Computed values

Q: What does HSE06 give for TaRu3 (P63/mmc)?
A: The DOS near EF (about ±0.2 eV) is 0.744 states/eV per atom.

Q: What does PBEsol give for SnRbKCl₆ (P3m1) (remark: doubtful)?
A: The harmonic mean of the directional hole effective masses is 1.640 m_e.

Task: estimate the PBEsol result for Sr2Bi2O2S3 (C2/m).
Answer: me* 0.40 m_e

Task: estimate the LDA result for V (Im-3m) (started as bcc).
Answer: V/N 13 Å3/atom
In the lab, V (Im-3m) shows a volume of 13.83 Å³/atom (298 K, diffraction).

Task: estimate the r2SCAN+D3(BJ) result for Bi₃SbSSeTe₄ (Cm).
Answer: calculated bandgap 0.9 eV

Q: What does AM05 give for ordered Hg₀.₂₅Zn₀.₇₅S₀.₂₅Te₀.₇₅ (Amm2) (remark: doubtful: it includes the strain energy of another functional's geometry)?
A: The heat of formation is -0.4 eV atom⁻¹.

Task: estimate the PBEsol result for Pd₃Ir (Pm-3m).
Answer: heat of formation 0.1 eV atom⁻¹

Q: What does WC give for Ga4NSbPAs (I-4) (remark: doubtful: it includes the strain energy of another functional's geometry)?
A: The E_mix (ref. Ga₄NP₂As and Ga₄NSb₂As, both I-42m) is 9.904 meV/atom.

Task: estimate the MS-PBEl result for ordered Sr₁.₅Ca₀.₅SO (Cmmm).
Answer: me* 0.44 m_e

Task: estimate the r2SCAN result for Cu2Sb-type MnAlGe (P4/nmm) (at 5 GPa) (remark: without LO-TO splitting).
Answer: highest Γ-point phonon frequency 365 cm^-1

Task: estimate the PBEsol result for ordered Sc₀.₅In₀.₂₅Al₀.₂₅N (R-3m) (+2% uniaxial strain along [0001]).
Answer: unit-cell parameter a 3.131 Å, c-axis lattice parameter 30.94 Å, D_calc 5.458 g/cm^3, avg. NN distance rNN 2.196 Å, shortest Al–neighbor distance in the first coordination shell 2.140 Å and longest Al bond length in the first coordination shell 2.140 Å

Q: What does HSE06 give for Ga₆P₂As₃Sb (P-4m2) (+3% biaxial strain in the (001) plane, other dimensions held)?
A: The calculated Eg^dir is 0.868 eV, the energy relative to the unstrained structure is 20.22 meV/atom and the average of the two in-plane principal stresses (tension taken as positive) is 4.400 GPa.

Q: What does PET-OMAD-S (machine-learned potential) give for ordered Cd₀.₄Zn₀.₆Se (R3m)?
A: The lattice thermal conductivity at 300 K, averaged over x, y and z is 4.229 W m⁻¹ K⁻¹, the κL perpendicular to c at 300 K is 4.734 W m⁻¹ K⁻¹ and the Tr(κL)/3 at 300 K with zero isotopic mass variance is 4.329 W m⁻¹ K⁻¹.

Task: estimate the HSEsol result for Hf2Zr4Ni3Ru3 (I4/mmm) (remark: doubtful: the cell and its end members may not have kept one structure).
Answer: E_mix (ref. HfZr₂Ru₃ and HfZr₂Ni₃, both P4/mmm) 53.95 meV/atom

Q: What does r2SCAN+D3(BJ)-ATM give for FrAt (Pm-3m)?
A: The V/N is 54 Å3/atom.

Task: estimate the r2SCAN+D3(BJ) result for GaSbSe₄ (P-42c) (remark: without LO-TO splitting).
Answer: highest Γ-point phonon frequency 291 cm^-1

Task: estimate the PBEsol result for gamma′-Co₄N (-1% uniaxial strain along [111]) (remark: without LO-TO splitting).
Answer: highest Γ-point phonon frequency 653 cm^-1

Q: What does PBEsol give for ordered RhAsTe₀.₇₅S₀.₂₅ (Cm) (on the lattice of Rh4As4Se3S)?
A: The DOS near EF (about ±0.4 eV) is 0.117 states/eV per atom.

Q: What does PBEsol give for PdCaO₃ (Cmcm)?
A: The elastic-constant Debye temperature TD is 543.2 K.

Task: estimate the HSE06 result for K2PtS2 (Immm) (+3% biaxial strain in the (010) plane).
Answer: calculated Eg^dir 2.943 eV

Task: estimate the PBEsol result for PdMg₂H₄ (I4/mmm).
Answer: calculated bandgap 0.0 eV

Task: estimate the PBEsol result for ZnNaCl₃ (R-3) (remark: doubtful).
Answer: harmonic mean of the directional hole effective masses 1.685 m_e

Q: What does PBEsol+SOC give for In₂PtPd (Fm-3m) (on the lattice of PdNiIn2)?
A: The calculated bandgap is 0.0 eV.

Q: What does PBEsol give for SrHOI (P6₃mc) (at 3 GPa) (remark: without LO-TO splitting)?
A: The highest Γ-point phonon frequency is 3556 cm^-1.

Q: What does optB88-vdW give for AuBa₂P (R3m)?
A: The lowest q = 0 optical phonon frequency ν_opt (minus sign if imaginary) is 60.34 cm^-1.

Q: What does MACE-MPA-0 (machine-learned potential) give for Co₅MnAs (P4/mmm)?
A: The elastic stiffness c44 is 100.8 GPa, the Poisson's ratio (Voigt–Reuss–Hill average) is 0.307, the vL (polycrystal) is 5.359 km/s, the isotropic aggregate VS is 2.826 km/s and the elastic-constant Debye temperature TD is 411.1 K.

Task: estimate the LDA result for AlSrNaH₆ (F-43m).
Answer: harmonic mean of the directional hole effective masses 0.558 m_e

Task: estimate the r2SCAN result for RuLaSr₂O₆ (P-1) (remark: not the ground state).
Answer: calculated bandgap 1.0 eV

Task: estimate the r2SCAN result for AgYS₂ (P-42₁m).
Answer: harmonic mean of the directional hole effective masses 0.675 m_e

Q: What does DD-r2SCANH give for CsHO (Cmc2₁) (-3% biaxial strain in the (001) plane)?
A: The calculated Eg^dir is 7.607 eV.

Task: estimate the r2SCAN+D3(BJ) result for Zr2SiAsTe2 (P-4m2) (+0.75% biaxial strain in the (001) plane).
Answer: lowest q = 0 optical phonon frequency ν_opt (minus sign if imaginary) 67.99 cm^-1

Task: estimate the r2SCAN result for ordered GaAs₀.₅Sb₀.₅ (Cm) (remark: without LO-TO splitting).
Answer: highest Γ-point phonon frequency 255 cm^-1